| Crystal | Symmetry | Case | Method | Remark | Result | measured |
|---|---|---|---|---|---|---|
| AlCrTiC | P$\bar{3}$m1 | - | DFT (PBEsol) | - | density of states within about 0.2 eV of the Fermi level 0.482 states/eV per atom | - |
| Si$_5$C$_2$Ge$_3$ | Cm | Ga dopant on a Si site (site 3 of 5), 1-in-15 replacement | PET-OMAD-S (machine-learned potential) | - | substitution energy 0.2 eV | - |
| 4Hb-tantalum diselenide | - | As dopant on a Se site (site 1 of 2), 1-in-24 replacement | PBE+D3(BJ) | - | substitution energy 1.0 eV | - |
| Cd8SeSTe6 | Cm | - | PET-OMAD-S (machine-learned potential) | - | shear modulus (Hill average) 13.45 GPa; Young's modulus (Hill average) 36.54 GPa; highest zone-centre vibration of the computed cell 250.2 cm⁻¹; energy of mixing from Cd4SeTe3 and Cd4STe3 in the Pm structure 0.130 meV/atom; Poisson's ratio (Hill average) 0.358; longitudinal speed of sound in a polycrystal 3.258 km/s | - |
| WC-type molybdenum mononitride(11$\bar{2}$0) | P$\bar{6}$m2 | film thickness 7.2 Å | DFT (r2SCAN) | - | work function 4.4 eV | MoN (phase not stated): work function = 5.33 eV (capacitor top electrode material) |
| α-quartz SiO2 | P3221 | - | rigid-ion Morse (force field) | - | volume 13 Å³/atom | volume = 12.56 Å³/atom (diffraction) |
| CdI2-type hafnium disulphide | - | nanosheet, 3-layer stack | DFT (LDA) | - | hole mass (harmonic mean over directions) 0.243 m_e | - |
| germanane (germanium monohydride) | P$\bar{3}$m1 | nanosheet, 2-layer stack | DFT (LDA) | - | hole mass (harmonic mean over directions) 0.089 m_e | - |
| WMoS4 | P-3m1 | neutral W interstitial, 36-atom cell | rVV10 | doubtful: the moment doesn't fit the electron count, so bands are partly filled on this k-mesh | net spin moment of the cell 2.75 μB; largest spin moment on one atom 0.885 μB | - |
| SnCu$_3$ | P6$_3$/mmc | - | rSCAN | - | density of states within about 0.2 eV of the Fermi level 0.247 states/eV per atom | - |
| SrBaO$_2$(110) | P4/mmm | film thickness 5.4 Å | PBE+D4 | doubtful: it includes the strain energy of another functional's geometry | surface energy 0.4 J/m2 | - |
| LaYO$_3$ (lanthanum yttrium oxide) | C2/m | (010) slab, film thickness 3.8 Å | DFT (PBEsol) | - | ionization energy 4.3 eV | - |
| AlGa$_2$As$_2$Sb | I$\bar{4}$m2 | - | DFT (r2SCAN) | - | computed band gap 0.5 eV | - |
| Cd$_4$SeS$_3$ | P$\bar{4}$3m | - | Stillinger-Weber (force field) | - | elastic Debye temperature 309.0 K | - |
| AlGa$_5$P$_2$NAs$_3$ | Pm | - | PET-MAD-S 1.6 (machine-learned potential) | - | longitudinal speed of sound in a polycrystal 5.448 km/s; transverse speed of sound in a polycrystal 3.123 km/s; elastic Debye temperature 381.7 K | - |
| InTe | Fm-3m | (110) surface, 8.7 Å film | revPBE+D3(BJ) | doubtful | surface energy 0.6 J/m2 | - |